Calculated properties

[PET-OMat-S+D3(BJ) (machine-learned potential)] CuGaI4 [No. 12], freestanding sheet, 1L: formation energy = -0.45 eV/atom
[PBEsol] PbF2 [Fm-3m], S substituting for F, 1 in 16: net spin moment of the cell = 1 μB, largest spin moment on one atom = 0.414 μB
[MACE-MPA-0+D3(BJ) (machine-learned potential)] 3C-silicon carbide: shear modulus (Hill average) = 160.8 GPa, Young's modulus (Hill average) = 388.8 GPa, elastic constant C11 = 349.3 GPa, elastic constant C12 = 158.9 GPa, elastic constant C44 = 228.5 GPa, Poisson's ratio (Hill average) = 0.209; vs measured: shear modulus 192 GPa (zinc blende (3C, beta), quoted earlier experiment), Young's modulus 480 GPa (β, single crystal, whisker), C11 395 GPa (3C, single crystal), C12 142 GPa (zinc blende (3C, beta), quoted earlier experiment), C44 256 GPa (β, single crystal, 298 K), Poisson's ratio 0.16 (β, cubic, polycrystal, CVD material)
[LDA] GaB2AsSb2 [No. 156], Si_B center (next to 3 As and 1 Sb), 1/8 substitution: density of states within about 0.4 eV of the Fermi level = 0.193 states/eV per atom